DFT results

compound; space group; case; method; remark; calculated band gap [eV]; experiment
ZrRuIn; Cmcm; (010) surface, 11.8 Å film; HSE06; -; 0.00; -
Si3CSn2 (010); Cm; 7.7 Å slab; PBEsol; -; 0.00; -
VMn2Ga; Fm-3m; -; BEEF-vdW; doubtful; 0.00; -
ThIrSi3; I4mm; -; HSEsol; -; 0.00; band gap = 0 eV (tI10, a metal, no gap)
La2FePdO6 (11-20); R-3; 8.5 Å slab; HSE06; not the ground state; 0.81; -
V3PtN; C2/m; -; vdW-DF-C09; -; 0.00; -
K2SnBr4; C2/m; -; GW (G₀W₀@r2SCAN); -; 4.05; -
Pt6Ge3Si (010); Amm2; 5.2 Å slab; HSE03; -; 0.00; -
LaCuNiGe2; I-4m2; -; PBEsol; -; 0.00; -
BaMgBi2 (100); P4/nmm; 7.0 Å slab; PBEsol; -; 0.00; -
tetragonal CsAgCl2 (001); -; 9.7 Å slab; HSEsol; -; 3.65; bulk CsAgCl2 (Cmcm): optical gap = 4.17 eV (powder, UV-vis spectrum)
KAlTi2O6; C2/c; -; HSE06; -; 5.08; -
delta-lithium aluminium oxide (110); -; 6.9 Å slab; GW (G₀W₀@r2SCAN); doubtful; 6.42; -
NbNi2Te2Se; P21/m; 2D sheet, 1 layer thick; r2SCAN+D3(BJ); -; 0.00; -
Cs4Sb2O5; Cm; -; HSE06; -; 3.84; -
SrZn2Sn2 (100); P21/m; 4.7 Å slab; HSE06; -; 0.00; -